Simulation summary

Cs4HgNi3F12 in R-3m
functional: r2SCAN meta-GGA
total magnetic moment per atom: 0.30 Bohr magnetons per atom

CdZn3Se2Te2 in Pm
functional: DFT (PBEsol)
ΔHf: -0.49 eV per atom

Na2TaNbO6 in P4/mmm, applied [001]–[100] shear of +2.25%
functional: DFT (PBEsol)
theoretical E_gap: 1.65 eV

Zr4AlC3 in P63/mmc
functional: MACE-MPA-0 (machine-learned potential)
Hill-averaged shear modulus GH: 125.6 GPa
aggregate Young's modulus Y (VRH): 308.3 GPa
second-order elastic constant C11: 361.2 GPa
second-order elastic constant C12: 108.2 GPa
second-order elastic constant C13: 103.1 GPa
second-order elastic constant C33: 344.2 GPa

RuIrCu6Al8 in Cmmm, -0.5% strain applied along the [100] axis
functional: DFT (PBE)
longest center-to-vertex distance in the Cu coordination polyhedron: 3.112 Å
average transverse strain: 0.197 %

lithium metagermanate in Cmc21
functional: DFT (PBE)
lowest optical phonon frequency at Γ (imaginary shown as negative): 150.1 cm-1

GePb5C5Sn in Cm, +3% biaxial strain in (001), no Poisson relaxation
functional: PBE+D3
theoretical E_gap: 0.00 eV

CdZnO2 in P3m1, -2.25% biaxial strain in (0001), no Poisson relaxation
functional: PET-OMAD-S+D3(BJ) (machine-learned potential)
E_strain: 10.92 meV/atom
⟨σ∥⟩ (tension positive): -6.011 GPa

W2V2S5Te3 in Cm, (100) biaxial strain, ε = -1.2%
functional: r2SCAN+D3(BJ)
theoretical E_gap: 0.00 eV

columbite-type tin dioxide, (010) biaxial strain, ε = -2%
functional: DFT (PBEsol)
remark: without LO-TO splitting
maximum zone-center phonon frequency (no LO-TO splitting): 731 cm-1
experiment: unstrained SnO2 (rutile, P42/mnm): highest zone-centre phonon 782 cm⁻¹ (single crystal, B2g)

Li2ZnGe in Cmcm
functional: DFT (PBE)
atomic volume: 17.0 A^3/atom
experiment: Li2ZnGe (F-43m): volume 14.28 Å³/atom (diffraction)

Y4As3F3 in P2/m
functional: DFT (PBE)
ΔHf: -2.35 eV per atom

InB3N4 in Pmm2
functional: DFT-LDA
remark: doubtful: it relaxed to a cell whose proportions differ from the given one's by over 8%
ΔHf: -0.36 eV per atom

Ni2AlSb in P4mm, (100) biaxial strain, ε = -3%
functional: DFT (PBE)
cell length c: 4.963 Å
ρ_calc: 7.470 g/cc
mean nearest-neighbor separation: 2.409 Å
shortest Al–X distance (X in the first shell): 2.359 Å
longest center-to-vertex distance in the Al coordination polyhedron: 2.966 Å
εzz (z normal to the (100) plane): 4.725 %

BeZnO2 in Pmn21, -3% biaxial strain in (001), no Poisson relaxation
functional: DFT (PBE)
mean nearest-neighbor separation: 1.699 Å
shortest Be–X distance (X in the first shell): 1.584 Å
longest center-to-vertex distance in the Be coordination polyhedron: 1.707 Å

grattarolaite (Fe3PO7) in R3m, (0001) biaxial strain, ε = -1.2%
functional: LDA+U
remark: not the ground state
largest single-site spin moment (m_max): 4.298 μ_B
experiment: Fe3PO7 (R3m): ordered moment 4.14 μB (for Fe, at 4.5 K, by neutron diffraction, on a powder)

Te3O5Se4 in Amm2, lattice fixed to that of W3O5Se4
functional: HSE06 hybrid DFT
theoretical E_gap: 0.00 eV

Sn3GeSi2N8 in Pm, +1.5% strain applied along the [010] axis
functional: HSE06@PBE
theoretical E_gap: 2.27 eV

silicon-II, (001) biaxial strain, ε = +2%
functional: GFN1-xTB (tight binding)
remark: without LO-TO splitting
maximum zone-center phonon frequency (no LO-TO splitting): 264 cm-1
experiment: unstrained Si (Fd-3m): highest zone-centre phonon 520 cm⁻¹ (Raman scattering)

BaCaYBiO6 in F-43m
functional: DFT (PBE)
atomic volume: 15.9 A^3/atom

MgZnCl4 in P2/m
functional: PBE+D3(BJ)
ΔHf: -1.59 eV per atom

Au2AgGe in P-6m2
functional: PET-OMat-S (machine-learned potential)
lowest optical phonon frequency at Γ (imaginary shown as negative): 69.04 cm-1

Cu2CdZrSe4 in I-42m
functional: r2SCAN meta-GGA
second-order elastic constant C13: 54.80 GPa
second-order elastic constant C33: 77.37 GPa
second-order elastic constant C44: 15.67 GPa
Poisson's ratio νH in the Hill approximation: 0.397
aggregate compressional wave velocity VP: 3.845 km s⁻¹
shear sound speed (polycrystalline): 1.592 km s⁻¹

CdZnSi2S6 in R3
functional: HSE06@PBE
theoretical E_gap: 2.38 eV

Er4MnSb2 in I4/m
functional: DFT (PBE)
atomic volume: 27.1 A^3/atom

Ni8GeSi7 in Cm, -1.6% biaxial strain in the (001) plane
functional: DFT (PBEsol)
atomic volume: 11.8 A^3/atom

NaMgGaO3 in C2/c
functional: r2SCAN meta-GGA
electron band mass: 0.35 mₑ

NbN in Fm-3m
functional: r2SCAN meta-GGA
remark: doubtful: it includes the strain energy of another functional's geometry
ΔHf: -1.15 eV per atom
experiment: NbN (phase not stated): formation enthalpy -59 kcal/mol (298 K)

1T-HfSe2 in P-3m1, +0.8% uniaxial strain along [11-20]
functional: PBE+D3(BJ)
E_strain: 0.511 meV/atom
σ_uniaxial (tensile > 0): 0.887 GPa

InZnSiN3 in Cc, (001) biaxial strain, ε = -1.2%
functional: r2SCAN meta-GGA
a-axis lattice constant: 9.632 Å
b-axis lattice constant: 5.573 Å
cell length c: 5.210 Å
ρ_calc: 5.946 g/cc
mean nearest-neighbor separation: 1.836 Å
shortest In–X distance (X in the first shell): 2.104 Å

HfSn2S5Se, atomically thin sheet, strained -1.5% along both in-plane axes
functional: optB88-vdW
remark: doubtful
ionization energy: 6.69 eV

InSbSeTe2 in R3m, +1.5% [1-100] uniaxial strain, lateral dimensions fixed
functional: PET-OMat-S+D3(BJ) (machine-learned potential)
E_strain: 1.270 meV/atom
σ_uniaxial (tensile > 0): 0.949 GPa